DFT results

Au<sub>2</sub>CoIn (space group #47); DFT-r2SCAN (remark: doubtful: it relaxed to a cell whose proportions differ from the given one's by over 8%); heat of formation 0.02 eV atom⁻¹
Ca<sub>3</sub>Ni<sub>2</sub>Sr<sub>2</sub> (space group #12); DFT-HSE06; θ<sub>D</sub> from elastic constants 203.7 K
strontium monoxide (SrO) (space group #194), biaxially strained by +1% in the (11-20) plane; DFT-PBEsol; mean atomic volume 16.9 Å3/atom; vs experiment: unstrained SrO (Fm-3m): volume = 17.01 Å³/atom (diffraction)
Al<sub>2</sub>GaInN<sub>4</sub> (space group #12), -0.75% axial strain in the [001] direction; DFT-HSE06; computed direct band gap 3.522 eV; E<sub>strained</sub> − E<sub>unstrained</sub> 0.653 meV atom⁻¹; uniaxial stress (+ tensile, − compressive) -2.857 GPa
ZrNbNi12Sb2 (space group I4/mmm); PET-OMat-S (machine-learned potential); heat of formation -0.23 eV atom⁻¹
chalcopyrite CGSe, sheared by +2.4% between the [110] and [001] axes; GLLB-SC; computed bandgap 1.02 eV; vs experiment: unstrained CuGaSe2 (I-42d): band gap = 1.68 eV (bulk)
scandium orthoniobate (ScNbO<sub>4</sub>) (space group #65), +0.8% axial strain in the [100] direction; DFT-PBEsol (remark: without LO-TO splitting); highest optical phonon frequency at Γ 784 cm^-1
PbSb<sub>3</sub> (space group #166); DFT-r2SCAN; computed bandgap 0.00 eV
stannite Cu2ZnSiTe4 (space group I-42m), +1.5% biaxial strain in the (110) plane; GW (G0W0 from r2SCAN); computed bandgap 0.75 eV; vs experiment: unstrained Cu2ZnSiTe4 (tetragonal, I-42m): band gap = 1.47 eV
CrHf<sub>2</sub>Si<sub>2</sub> (space group #12), spin-paired calculation; DFT-PBEsol; electronic DOS in a window of about ±0.4 eV centered on the Fermi energy 0.741 states/eV per atom; E − E(FM start) 30.30 meV per Cr atom
Au<sub>6</sub>InSb (space group #25), +3% axial strain in the [100] direction; PET-MAD-S 1.6 (machine-learned potential) (remark: doubtful: it relaxed to a cell whose proportions differ from the given one's by over 8%); mean atomic volume 19.1 Å3/atom
trirutile LiNbO<sub>6</sub>W; MS2; threshold energy for strong absorption (10 per micrometer) 3.426 eV; reflectance at 589 nm 19.61 %; n at 589 nm 2.589; extinction coefficient at 589 nm 0.000; n at 193 nm 1.309; extinction coefficient at 193 nm 1.122
Co<sub>4</sub>NiRh<sub>3</sub> (space group #99), -2.25% axial strain in the [110] direction; PBEsol+DMFT; long-time d-shell moment in the paramagnet (maximum over sites) 0.871 μB; largest instantaneous d-electron local moment 1.671 μB; quasiparticle mass enhancement 2.093
MnSb<sub>2</sub>Y (space group #129); PET-OMat-S (machine-learned potential); heat of formation -0.53 eV atom⁻¹
BCFeHf (space group #129); DFT-HSE06 (remark: not the ground state); computed bandgap 0.00 eV
Na<sub>2</sub>S<sub>3</sub>Sb<sub>2</sub>Se (space group #166); DFT-HSE06; calculated density 4.110 g/cc; mean nearest-neighbour (NN) spacing 2.808 Å; lattice constant a 7.969 Å; c 20.48 Å
GdPd2Si2 (space group I4/mmm), -3% uniaxial strain along [001]; CHGNet 0.3.0 (machine-learned potential); mean atomic volume 17.4 Å3/atom
AuBa<sub>2</sub>CoN (space group #123), under biaxial strain of +1% in the (001) plane, other dimensions fixed; vdW-DF-cx; electronic DOS in a window of about ±0.2 eV centered on the Fermi energy 0.489 states/eV per atom
B4NPAs2 (space group P-4m2); DFT-r2SCAN; electron effective mass 0.32 m_e
Al<sub>4</sub>CrPt<sub>2</sub> (space group #166); DFT-HSE06; computed bandgap 0.00 eV
Al<sub>6</sub>ScY (space group #123), lattice fixed to that of YScGa<sub>6</sub>; DFT-r2SCAN; electronic DOS in a window of about ±0.2 eV centered on the Fermi energy 0.292 states/eV per atom
AlMo5 (space group Cmmm); DFT-PBEsol; electronic DOS in a window of about ±0.2 eV centered on the Fermi energy 0.800 states/eV per atom
GeH<sub>2</sub>I<sub>2</sub> (space group #12); MS2 (remark: doubtful); directionally averaged hole effective mass (harmonic mean) 1.256 m_e
GaAlAs2 (space group P3m1), on the lattice of InAlAs2; DFT (LDA); computed direct band gap 0.217 eV